Simulation summary

Compound & Symmetry & Method & Average volume per atom [Å3/atom] & lab value \\
\hline
trigonal N21 Nb15 Si4 & P3m1, #156 & DFT-r2SCAN & 10.8 & - \\
orthorhombic Ca9 Pd1 & Cmcm, #63 & DFT-r2SCAN & 38.5 & - \\
monoclinic zinc iodate & P2$_1$/c, #14 & r²SCAN+rVV10 & 14.2 & - \\
monoclinic Co2 Ge1 Na2 O6 & C2/m, #12 & DFT-r2SCAN & 10.3 & - \\
hexagonal B2 Mo1 S4 & P-6m2, #187 & r²SCAN+rVV10 & 15.5 & - \\
cubic Cl1 Ga3 Na4 O12 Ti3 & P-43n, #218 & DFT-r2SCAN & 17.4 & - \\
orthorhombic K2 Ni1 O2 & Immm, #71 & r²SCAN+U & 14.6 & K2 Ni1 O2 (I4/mmm): volume = 20.06 Å³/atom (diffraction) \\
TlIn5P6 & P31m & r²SCAN+rVV10 & 25.8 & - \\